Calculated properties

stannite Cu2MnSnS4 in I-42m (+0.5% uniaxial strain along [001]) was studied in DFT-PBEsol, where its lattice constant a equals 5.408 Å, its lattice constant c equals 10.74 Å, its density equals 4.537 g/cm³, its mean distance to the nearest neighbour equals 2.307 Å, its shortest distance from Cu to its first shell of neighbours equals 2.275 Å and its longest distance from Cu to its first shell of neighbours equals 2.275 Å. Experimentally, unstrained Cu2MnSnS4 (I-42m) has a = 5.518, c = 10.807 Å (polycrystal). Experimentally, unstrained Cu2MnSnS4 (tetragonal, I-42m) has a density of 4.38 g/cm³.
Pb4Fe3O8I in P4/mmm (at 3 GPa) was studied in DFT-r2SCAN, where its lattice constant a equals 3.914 Å, its lattice constant c equals 15.90 Å, its density equals 8.528 g/cm³, its mean distance to the nearest neighbour equals 2.185 Å and its mean distance from the I site to its 22 nearest neighbours equals 3.829 Å.
Ga5Al2P4Sb3 in #160 was studied in DFT-r2SCAN, where its lattice constant a equals 4.070 Å, its lattice constant c equals 70.18 Å, its density equals 4.411 g/cm³ and its mean distance to the nearest neighbour equals 2.436 Å.
Cd5Mg2Te7 in R3m was studied in DFT-r2SCAN, where its lattice constant a equals 4.621 Å, its lattice constant c equals 79.05 Å, its density equals 5.124 g/cm³, its mean distance to the nearest neighbour equals 2.821 Å, its shortest distance from Cd to its first shell of neighbours equals 2.834 Å and its longest distance from Cd to its first shell of neighbours equals 2.845 Å.